First-principles data

ordered Ge₀.₂₅Si₀.₇₅ (Pmma, #51)
functional: r2SCAN
average volume per atom: 20.7 Å³/atom

CoPtCu (P3m1, #156), (0001)-plane biaxial strain: +1.5%
functional: EAM (force field)
average volume per atom: 12.6 Å³/atom

SnZnSe₂ (P-6m2, #187)
functional: rVV10
computed E_g (direct): 0.355 eV

KLaPdO₃ (C2/m, #12), (010)-plane biaxial strain: -0.8%
functional: SevenNet-l3i5 (machine-learned potential)
average volume per atom: 16.4 Å³/atom
measured: unstrained KLaPdO3 (C2/m): volume = 15.97 Å³/atom (294 K, diffraction)

cubic perovskite CaMnO₃, 2.5 GPa
functional: PBE
remark: doubtful: the k-points may have missed a band edge, or a crossing of bands
computed bandgap: 0.72 eV
measured: CaMnO3 (Pnma) at ambient pressure: optical gap = 1.55 eV (at room temperature, from the onset of optical conductivity)

MoTi₃V₂N₆ (Pmm2, #25)
functional: PBEsol
average volume per atom: 9.1 Å³/atom

PbHgSeTe (P3m1)
functional: MACE-MPA-0 (machine-learned potential)
C11: 34.14 GPa
C12: 16.86 GPa
C13: 22.22 GPa
C33: 43.45 GPa
C44: -0.11 GPa

LiOH (P4/nmm, #129), (001)-plane biaxial strain: +1%
functional: HSE06@PBE
computed E_g (direct): 6.104 eV

GeS (R3m)
functional: PBE
lowest optical-branch frequency at the BZ center (negative for an imaginary mode): 127.9 cm⁻¹

La₄Ti₃O₁₂ (R-3, #148)
functional: PBEsol
remark: doubtful: it includes the strain energy of another functional's geometry
formation energy: -3.44 eV/atom

ZnTeO₄ (F-43m, #216)
functional: PBE
computed bandgap: 0.98 eV

ordered GaP₀.₆₂₅As₀.₂₅Sb₀.₁₂₅ (R3m, #160)
functional: PW91
average volume per atom: 23.0 Å³/atom

layered hexagonal AlN, (10-10)-plane biaxial strain: -0.75%
functional: rev-vdW-DF2
computed E_g (direct): 3.713 eV
measured: AlN (F-43m): smallest direct gap = 5.93 eV (film, spectroscopic ellipsometry)

CuInTe₂ (C2/m, #12), (100)-plane biaxial strain: -1%
functional: PBE
average volume per atom: 25.0 Å³/atom
measured: unstrained CuInTe2 (I-42d): volume = 29.33 Å³/atom (diffraction)

YNi₄Al (P-6m2, #187), (10-10)-plane biaxial strain: +1%
functional: PBE
lattice parameter c: 3.904 angstrom
calculated density: 6.708 g/cm^3
⟨d_NN⟩: 2.505 angstrom
minimum first-shell coordination distance d_min of Al: 2.437 angstrom
maximum first-shell bond length around aluminum: 2.458 angstrom
strain along the (10-10) plane normal: -0.857 %

Mg₇Li (P-6m2, #187), (0001)-plane biaxial strain: -1%
functional: MEAM (force field)
average volume per atom: 22.5 Å³/atom